DFT (r2SCAN) gives trigonal Pd2In2Al (P-3m1) an occupation n_4d per Pd atom of 9.3, an occupied Pd 4d band center relative to the Fermi level of -3.78 eV, an occupation n_5s per In atom of 1.0, an occupied In 5s band center relative to the Fermi level of -6.46 eV, an occupation n_5p per In atom of 2.1 and an occupied In 5p band center relative to the Fermi level of -3.58 eV.

DFT (r2SCAN) gives hexagonal MnNiGe (P63/mmc) a bulk modulus K of 138 GPa.

DFT (r2SCAN) gives trigonal Ta3Mn8Zn (P3m1) a theoretical band gap in the presence of spin-orbit coupling of 0.00 eV.

Measurements on CoSO4 (Cmcm) find a formation enthalpy of -888 kJ/mol (powder, 298.15 K, calorimetry). r2SCAN+U predicts that tetragonal CoSO4 (I-4) has a heat of formation of -1.50 eV/atom.